formula	symmetry	system	method	remark	result	experiment
wurtzite InSb	P6₃mc	+0.5% biaxial strain in the (11-20) plane	PBE	-	frequency of the lowest Γ-point optical mode (negative values denote imaginary frequencies) 30.04 cm-1	-
PtMoS₄	C2/m	-	r2SCAN+rVV10	-	average Mo-site bond length (6 nearest neighbors) 2.418 Å	-
RuCoAl2	P21	+3% biaxial strain in the (100) plane	PET-OMAD-S (machine-learned potential)	-	volume per atom 13.2 Å³/atom	-
CrMoO6	-	sheet, +0.5% biaxial strain in its plane	LDA	doubtful	E_vac − E_CBM 7.73 eV	-
Ta2O5	Cmmm	-3% uniaxial strain along [100]	PBE	-	longest O–neighbour distance in the first coordination sphere 2.265 Å; average transverse strain 0.933 %	-
ZrHfO₄	Pc	-2% biaxial strain in the (100) plane	PBEsol	-	conduction-band effective mass 1.74 mₑ	-
AgMo₃	P2/m	-	EAM (force field)	-	volume per atom 16.3 Å³/atom	-
TiZrPb₂O₆	Amm2	-	r2SCAN	doubtful: it includes the strain energy of another functional's geometry	formation enthalpy -2.68 eV atom⁻¹	-
Ga2NSb	P-4m2	-	SevenNet-l3i5 (machine-learned potential)	doubtful: it relaxed to a cell whose proportions differ from the given one's by over 8%	second-order elastic constant C11 68.77 GPa; second-order elastic constant C12 34.76 GPa; second-order elastic constant C13 42.53 GPa; second-order elastic constant C33 66.64 GPa; second-order elastic constant C44 0.18 GPa	-
CrNbSi	P-62m	+0.8% uniaxial strain along [11-20]	PET-OMat-S (machine-learned potential)	-	volume per atom 14.2 Å³/atom	-
Mn₂Ti	P6₃/mmc	-1.5% uniaxial strain along [1-100]	PBE	-	DOS near E_F (about ±0.4 eV) 1.259 states/eV per atom	-
sphalerite-type CdTe	-	+1% biaxial strain in the (110) plane, other dimensions held	PBE	-	theoretical smallest valence-to-conduction band gap at the same k-point 0.441 eV	unstrained CdTe (sphalerite, F-43m): band gap 1.5 eV (at Γ)
cubic CsO4Cl	F-43m	+1.2% biaxial strain in the (111) plane	PBE	-	lattice parameter a 8.116 Å; theoretical density 2.888 g/cm3; ⟨d_NN⟩ 1.790 Å; distance from cesium to the closest atom in its first coordination shell 3.408 Å; longest Cs–neighbour distance in the first coordination sphere 3.443 Å; perpendicular strain ε_⊥ along the (111) normal -1.245 %	unstrained CsO4Cl (H0_2, Pnma): density 3.327 g/cm³; unstrained CsO4Cl (cubic KClO4 type, F-43m): a = 7.97 Å (form stable above about 220 C)
PdPtRb₄C₄	P-3m1	-3% biaxial strain in the (0001) plane	PBEsol	-	frequency of the lowest Γ-point optical mode (negative values denote imaginary frequencies) 41.39 cm-1	-
MoLiCsS₄	F-43m	-	PBEsol	-	frequency of the lowest Γ-point optical mode (negative values denote imaginary frequencies) -64.19 cm-1; average electronic part of the relative permittivity 3.736; zero-frequency electronic refractive index (directional average) 1.933; birefringence (n_e − n_o) 0.000	-
NaH₂AlCO₅	Imma	-	PBEsol	-	lattice parameter a 5.593 Å; lattice parameter b 6.743 Å; lattice parameter c 10.27 Å; theoretical density 2.470 g/cm3; ⟨d_NN⟩ 1.341 Å; distance from sodium to the closest atom in its first coordination shell 2.357 Å	a = 5.585, b = 6.759, c = 10.425 Å (diffraction, on the paper's own axes), density 2.44 g/cm³ (dawsonite, specific gravity)
HgK₂O₂	I4/mmm	+0.5% uniaxial strain along [110]	PBEsol	-	E(ε) − E(0) 0.023 meV per atom; uniaxial stress (tension positive) 0.226 GPa	-
AgInI2	-	sheet, -1.6% uniaxial strain along a shortest lattice vector	PBE	-	E(ε) − E(0) 0.649 meV per atom; σ_2D (uniaxial, tensile positive) -0.191 N/m	-
Ga₅InAs₆	P3m1	-2% uniaxial strain along [0001]	PBEsol	-	E(ε) − E(0) 3.685 meV per atom; uniaxial stress (tension positive) -2.632 GPa	-
Mn2Fe3Co7	Fmmm	-	MEAM (force field)	-	frequency of the lowest Γ-point optical mode (negative values denote imaginary frequencies) 89.21 cm-1	-
SnSiO₄	P2	-1% biaxial strain in the (001) plane	rigid-ion Morse (force field)	-	volume per atom 15.7 Å³/atom	-
W2Se3S	-	sheet, +1% biaxial strain in its plane	GFN1-xTB (tight binding)	-	conduction-band effective mass 0.43 mₑ	-
Eu₄NaB₃N₆	Im-3m	-	PBE+U	-	formation enthalpy -1.20 eV atom⁻¹	-
SnSiC2	P3m1	+1.2% biaxial strain in the (0001) plane	MACE-MPA-0 (machine-learned potential)	-	volume per atom 13.7 Å³/atom	-
Nb₄P₂O	P-6m2	-	MS2	-	DOS near E_F (about ±0.2 eV) 0.422 states/eV per atom	-
NiCoGeSi	P2₁	+1% uniaxial strain along [010]	PBEsol	-	volume per atom 11.5 Å³/atom	-
spinel Rh₂ZnO₄	-	-	PBEsol	-	volume per atom 11.0 Å³/atom	volume 11.12 Å³/atom (diffraction)
wurtzite BAs	-	+2% biaxial strain in the (0001) plane	HSE06@PBE	-	theoretical smallest valence-to-conduction band gap at the same k-point 2.355 eV	unstrained BAs (F-43m): smallest direct gap 4.12 eV (298 K, ellipsometry)
MoZr₂N₃	P-3m1	-0.8% uniaxial strain along [0001]	PBE	-	theoretical band gap 0.00 eV	-
zinc-blende GeC	F-43m	-	r2SCAN	-	volume per atom 12.0 Å³/atom	-
ScNbN2O	Cmmm	+2% uniaxial strain along [010], other dimensions held	PBE	without LO-TO splitting	maximum zone-center phonon frequency (no LO-TO splitting) 804 cm-1	-
CsAlH4	Cmc21	-	PBE	-	theoretical density 2.677 g/cm3; ⟨d_NN⟩ 1.891 Å; lattice parameter a 3.874 Å; lattice parameter c 6.842 Å; shortest Al nearest-neighbor distance 1.621 Å	-